DFT results

Crystal; Symmetry; Method; Shear modulus [GPa]; Young's modulus [GPa]; measured
Ti2Ta2C3; C2/m, No. 12; r2SCAN meta-GGA; 149; 368; -
CuSbTe2; Pnma, No. 62; r2SCAN+rVV10; 22; 56; -
TaBSe; R-3m, No. 166; r2SCAN meta-GGA; 39; 96; -
Hf2Zn; I4/mmm, No. 139; r2SCAN meta-GGA; 65; 166; -
Ag2SbTe; P-6m2; r2SCAN+rVV10; 17; 47; -
CsAgNpS3; Cmcm, No. 63; r2SCAN+rVV10; 23; 58; -
Ba3TaAs3O; Pnma, No. 62; r2SCAN+rVV10; 17; 45; -
Hf5N2; R-3m, No. 166; r2SCAN meta-GGA; 92; 234; -
Ir2HfSi; Cmcm; r2SCAN meta-GGA; 100; 265; -
ZnSnBiSb; R3m, No. 160; r2SCAN+rVV10; 18; 48; -
Cu2Mg(PO4)2; P-1; r2SCAN+U; 50; 130; -
AgGaTe2; Ibam; r2SCAN+rVV10; 16; 41; -
Ag2SeO4; Fddd; r2SCAN+rVV10; 10; 30; -
Nb2O5; Pmmn; r2SCAN meta-GGA; 56; 150; "Nb2O5 (P2/m): shear modulus 58.5 GPa (polycrystal, 295 K, sonic resonance); Nb2O5 (phase not stated): Young's modulus 180 GPa (298 K)"
La3HfBi5; P63/mcm; r2SCAN+rVV10; 33; 84; -
SrNiAs2; Cmcm, No. 63; r2SCAN+rVV10; 38; 98; -
Fe5Al2Si; I4/mmm, No. 139; r2SCAN meta-GGA; 67; 174; -
Bi2CuSe3Cl; P21/m, No. 11; r2SCAN+rVV10; 19; 50; -
K2NaTiOF5; I4mm, No. 107; r2SCAN meta-GGA; 29; 73; -
Ru3Os; P63/mmc; GGA-PBEsol; 234; 580; -
ZnH2Se2O8; P21/c, No. 14; r2SCAN+rVV10; 22; 57; -
Ca2RuIrO6; C2/m, No. 12; r2SCAN meta-GGA; 87; 224; -
CaLaCrVO6; Pc, No. 7; r2SCAN meta-GGA; 98; 250; -
FeB; Cmcm, No. 63; r2SCAN meta-GGA; 180; 437; FeB (Pnma): Young's modulus 350 GPa